Calculated properties

DFT (r2SCAN) run on RbH2PO3S in Cm finished: volume per atom = 15.2 Å^3/atom
hybrid DFT (HSE06) run on Cu3PSe4 in P-43m, +0.5% biaxial strain in the (001) plane finished: volume per atom = 20.9 Å^3/atom [observed: unstrained Cu3PSe4 (Pmn21): volume = 20.45 Å³/atom (diffraction)]
DFT (r2SCAN) run on TaNbCuAl3 in R3m, -2% uniaxial strain along [1-100] finished: volume per atom = 14.8 Å^3/atom
r²SCAN+SOC run on InAgSc2 in Fm-3m finished: volume per atom = 21.3 Å^3/atom
DFT (r2SCAN) run on LiLu2NbO6 in R3 finished: volume per atom = 12.6 Å^3/atom
DFT (PBEsol) run on WK2O2F4 in C2/m finished: volume per atom = 15.3 Å^3/atom
SevenNet-l3i5 (machine-learned potential) run on Na2HOBr in P21/m finished: volume per atom = 17.5 Å^3/atom
DFT (PBEsol) run on La2O2Se in I4/mmm, +0.5% biaxial strain in the (001) plane finished: volume per atom = 20.1 Å^3/atom [observed: unstrained La2O2Se (P-3m1): volume = 20.44 Å³/atom (diffraction)]